First-principles data

Calculations on GaAl2SbAs2 in I-4m2 (at 2 GPa) with PBE (remark: doubtful) yield a mean high-frequency relative permittivity of 12.18 and a direction-averaged n(0) of 3.489. Calculations on ordered Ge0.5Si0.5O2 in C222_1, orthorhombic (on the lattice of SnSiO4) with PBE yield a mean high-frequency relative permittivity of 2.366 and a direction-averaged n(0) of 1.538. With LDA, we obtain for ordered Sc0.5Al0.5N in P4/mmm, tetragonal (remark: doubtful) a mean high-frequency relative permittivity of 9.899. With PBE+D3(BJ), we obtain for Zn2PI in P3m1, trigonal (remark: doubtful) a mean high-frequency relative permittivity of 7.375 and a direction-averaged n(0) of 2.716. With PBEsol, we obtain for cubic ZnSe (remark: doubtful) a mean high-frequency relative permittivity of 7.478. As measured, it has an electronic permittivity of 5.9. With PBE, we obtain for Al2B3N4P in Imm2, orthorhombic (remark: doubtful) a mean high-frequency relative permittivity of 6.227 and a direction-averaged n(0) of 2.495. Calculations on CsBr in Fm-3m, cubic (on the lattice of CsI) with PBEsol yield a mean high-frequency relative permittivity of 2.397, a direction-averaged n(0) of 1.548 and a Δn (ne − no) of 0.000. Experiment gives unstrained CsBr (Pm-3m) an electronic permittivity of 2.78 and a refractive index of 1.709 (single crystal, at 500 nm, 298 K). Calculations on rhombohedral perovskite CsGeBr3 (+2% biaxial strain in the (0001) plane, other dimensions held) with PBE (remark: doubtful) yield a mean high-frequency relative permittivity of 3.821 and a direction-averaged n(0) of 1.955. Calculations on SnS2 in Fd-3m, cubic (+2% uniaxial strain along [110]) with PBEsol (remark: doubtful) yield a mean high-frequency relative permittivity of 7.286 and a direction-averaged n(0) of 2.699. Experiment gives unstrained SnS2 (CdI2 type, P-3m1) a refractive index of 2.72 (single crystal, at 2100 nm, in the basal plane, 300 K, reflectivity). Experiment gives unstrained SnS2 (P-3m1) an electronic permittivity of 5.7 (along c, infrared reflectivity). With PBEsol, we obtain for ordered Hg0.25Zn0.75Se in P3m1, trigonal (on the lattice of HgZn3S4) (remark: doubtful) a mean high-frequency relative permittivity of 8.675 and a direction-averaged n(0) of 2.945. With PBEsol, we obtain for CsAgO in Cmcm, orthorhombic a mean high-frequency relative permittivity of 3.811. Calculations on CdHg2Te3 in C2 (+3% uniaxial strain along [100], other dimensions held) with PBE (remark: doubtful) yield a mean high-frequency relative permittivity of 11.28 and a direction-averaged n(0) of 3.359. Calculations on spinel Zr3N4 with PBE (remark: doubtful) yield a mean high-frequency relative permittivity of 10.45 and a direction-averaged n(0) of 3.232. As measured, Zr3N4 (phase not stated) has a refractive index of 3.2. Calculations on ordered Ga0.5Sc0.5N in P-4m2, tetragonal with LDA yield a mean high-frequency relative permittivity of 6.585. With PBEsol, we obtain for cubic BaZrO3 (-0.8% uniaxial strain along [111]) a mean high-frequency relative permittivity of 4.918. Experimentally, unstrained BaZrO3 (Pm-3m) has an electronic permittivity of 4. With PBEsol, we obtain for ordered In0.5Al0.5N in P3m1, trigonal (+1% biaxial strain in the (0001) plane) (remark: doubtful) a mean high-frequency relative permittivity of 6.372. With PBE, we obtain for B1 LiH (+1% biaxial strain in the (001) plane) a mean high-frequency relative permittivity of 4.396, a direction-averaged n(0) of 2.097 and a Δn (ne − no) of -0.022. Measurements on unstrained LiH (Fm-3m) find an electronic permittivity of 3.6 (low temperature) and a refractive index of 1.9 (prism indices at 436-589 nm extrapolated to infinite wavelength). With PBEsol, we obtain for O2-LiCoO2 in P63mc (-0.75% biaxial strain in the (0001) plane) (remark: doubtful) a mean high-frequency relative permittivity of 8.752 and a direction-averaged n(0) of 2.958. Calculations on Be2InN2Cl in P-6m2, hexagonal with PBE (remark: doubtful) yield a mean high-frequency relative permittivity of 6.605 and a direction-averaged n(0) of 2.570. With r2SCAN, we obtain for Au3NbSe4 in P-43m, cubic (remark: doubtful) a mean high-frequency relative permittivity of 7.851. With PBE, we obtain for SiTeO4 in Cmmm, orthorhombic (remark: doubtful) a mean high-frequency relative permittivity of 7.456 and a direction-averaged n(0) of 2.731. With r2SCAN, we obtain for 4H-SiC in P63mc (started as P63mc (form 1)) a mean high-frequency relative permittivity of 6.616, a direction-averaged n(0) of 2.572 and a Δn (ne − no) of 0.050. Experiment gives SiC (P63mc) an electronic permittivity of 6.78 (4H, along c) and a refractive index of 2.698 (4H, at 498 nm). Experiment gives SiC (4-layer polytype, P63mc) a size of the birefringence of 0.0543 (doped, at 584 nm, interference fringes in a prism). With PBE, we obtain for CsSr2AsI2 in P-6m2, hexagonal (remark: doubtful) a mean high-frequency relative permittivity of 5.316 and a direction-averaged n(0) of 2.306. With PBEsol, we obtain for LaCuOTe in P4/nmm, tetragonal (remark: doubtful) a mean high-frequency relative permittivity of 9.550 and a direction-averaged n(0) of 3.090.